crystal  space group  system  functional  remark  result  expt.
RbGaGeBrCl5  P1  -  PBEsol+D3(BJ)  doubtful  mh* (harmonic average over directions) 4.167 m_e  -
AlB4N5  I-4m2  -1.5% (001) biaxial strain  PBEsol  -  calculated E_gap 2.93 eV  -
HfTiAg  P4/nmm  -  BLYP  -  electronic density of states near the Fermi level (within about 0.2 eV) 0.764 states/eV per atom  -
Cd5OTe4  I-4m2  -  LDA  doubtful: it includes the strain energy of another functional's geometry  ΔHf -0.43 eV/atom  -
Li2MgI4  Cmmm  -  HSE06+BSE  -  lowest direct exciton binding energy 0.480 eV; E_opt (first bright exciton) 4.101 eV; RI at 589 nm (incl. excitons) 2.192  -
TaHfMoS6  P3m1  on the lattice of TaTiMoS6  mBEEF  -  electronic density of states near the Fermi level (within about 0.2 eV) 0.314 states/eV per atom  -
PdCuAl2  Fm-3m  -  PET-OMAD-S (machine-learned potential)  -  VRH shear modulus G 30.12 GPa; VRH-averaged elastic modulus E 84.20 GPa; second-order elastic constant C11 144.6 GPa; second-order elastic constant C12 133.2 GPa; second-order elastic constant C44 75.42 GPa; polycrystalline Poisson's ratio ν (Hill average) 0.398  -
MgHgO2  R-3m  at 16 GPa  PBEsol  -  lowest zone-center optical phonon frequency (negative if imaginary) 119.4 cm^-1  -
B2NP  P-4m2  -  vdW-DF3-opt2  -  second-order elastic constant C13 118.0 GPa; second-order elastic constant C33 470.6 GPa; second-order elastic constant C44 231.6 GPa; polycrystalline Poisson's ratio ν (Hill average) 0.152; empirically estimated Vickers hardness 31.48 GPa; longitudinal acoustic velocity (polycrystalline average) 12.59 km/s  -
Ca3Cu2Zn2P4  P-3m1  uniaxially strained by -4.5% along [0001]  HSE06  -  average volume per atom 18.3 A^3/atom  unstrained Ca3Cu2Zn2P4 (P-3m1): volume 18.71 Å³/atom (diffraction)
CdSnGe2O6  R3  -  r²SCAN+rVV10  without LO-TO splitting  highest optical phonon frequency at Γ 724 cm^-1  -
CdCN2  R-3m  +1% (0001) biaxial strain  HSE06  -  calculated Eg^dir 3.638 eV  -
Na4H2O2BrCl  Pm  uniaxially strained by -1% along [010]  CAM-B3LYP  -  calculated E_gap 7.68 eV  -
MgZnO2  P6_3mc  -  TPSSh  -  calculated E_gap 2.67 eV  MgZnO2 (alloy, P63mc): band gap 4.5 eV (film)
ScPdAs  F-43m  at the lattice parameters of ScPdSb  HSE06  -  calculated E_gap 0.25 eV  -
PoGa2S4  I4/m  -  LDA+SOC  -  calculated E_gap 1.73 eV  -
ZnO  P63mc  -  r2SCAN  -  average volume per atom 11.8 A^3/atom  -
Rb2LaBiTeS3  Pm  -  LDA  doubtful  mh* (harmonic average over directions) 1.103 m_e  -
Ba2Sr2CaO5  Cm  -  PBEsol  doubtful  mh* (harmonic average over directions) 0.990 m_e  -
CsKH2I4  I422  at 2 GPa  CHGNet 0.3.0 (machine-learned potential)  -  lowest zone-center optical phonon frequency (negative if imaginary) -1017 cm^-1  -
CsSrIrH6  F-43m  -  SevenNet-l3i5 (machine-learned potential)  -  average volume per atom 15.6 A^3/atom  -
TaMo6  R-3m  +1% biaxial strain in the (0001) plane  MACE-MPA-0 (machine-learned potential)  -  lowest zone-center optical phonon frequency (negative if imaginary) 146.3 cm^-1  -
scheelite-type LuVO4  I4_1/a  at 5 GPa  r2SCAN  -  average volume per atom 11.0 A^3/atom  LuVO4 (I41/amd) at ambient pressure: volume 12.80 Å³/atom (298 K, diffraction)
HgZn3S3Se  R3m  -  r²SCAN+D3(BJ)  -  average volume per atom 21.5 A^3/atom  -
SrHgSn  P6_3mc  uniaxially strained by -1% along [0001]  HSE06  -  lowest zone-center optical phonon frequency (negative if imaginary) 50.22 cm^-1  -
Cu2AgC3N3S3  Cm  -  PBEsol  -  mh* (harmonic average over directions) 0.663 m_e; VRH shear modulus G 13.34 GPa; VRH-averaged elastic modulus E 36.57 GPa; maximum zone-centre phonon frequency ω_max of the modelled cell 2164 cm^-1; enthalpy of mixing ΔH_mix from the R3m end members CuCNS and AgCNS 3.061 meV/atom; polycrystalline Poisson's ratio ν (Hill average) 0.371  -
GaB2N2As  P3m1  -  rVV10  without LO-TO splitting  highest optical phonon frequency at Γ 1011 cm^-1  -
NaLiIn2Te4  I-4  +3% shear strain between [001] and [100]  PBEsol  -  strain energy per atom 1.042 meV/atom; stress in shear 0.317 GPa  -
CaZnAg4  F-43m  on the lattice of CaMgAg4  r2SCAN  -  calculated E_gap 0.00 eV  -
KRb3SeSO6  P3m1  -  PBEsol  -  static dielectric constant 7.5  -
HfCo2Ga  Fm-3m  -  AM05  -  electronic density of states near the Fermi level (within about 0.2 eV) 0.532 states/eV per atom; average Fermi velocity 3.224 10⁵ m/s; degree of spin polarisation around EF 39.28 %; maximum local spin moment 0.517 μ_B  -
MnS2  R-3m  +2.4% biaxial strain in the (0001) plane  HSE06  -  net magnetic moment μ 1.00 Bohr magnetons per atom  -